Ta2RuN3 (space group P3); DFT-r2SCAN; electronic DOS in a window of about ±0.4 eV centered on the Fermi energy 0.329 states/eV per atom
Ga4PAs3 (space group Amm2), on the lattice of Al4PAs3; B3LYP; calculated band-gap energy 1.81 eV; vs experimental value: Ga4PAs3 (alloy, F-43m): band gap = 1.72 eV (film, photoluminescence)
VTe2, 2D sheet, at the lattice parameters of TaTe2; DFT (LDA); workfunction 4.89 eV
CuBr-IV, +0.75% equibiaxial strain in (001); PBE+D3(BJ) (remark: doubtful: the cell may not be fully relaxed; without LO-TO splitting); maximum zone-center phonon frequency (no LO-TO splitting) 169 1/cm; vs experimental value: unstrained CuBr (F-43m): highest zone-centre phonon = 135 cm⁻¹ (77 K, inelastic neutron scattering)
SiCO4 (space group C2221), at 5 GPa; DFT-PBE; electron effective mass 0.57 m_e
YSc2InN4 (space group P4mm), -2.25% equibiaxial strain in (001); DFT-HSE06; calculated band-gap energy 1.42 eV
ordered InGa0.5Al0.5S3 (space group Cm); DFT-PBEsol; V/N 20.7 Å³ per atom
ZrO2 (space group Pca21); HSE06@PBE; calculated lowest direct bandgap 6.039 eV; vs experimental value: ZrO2 (monoclinic, P21/c): smallest direct gap = 5.3 eV (electron energy loss spectroscopy)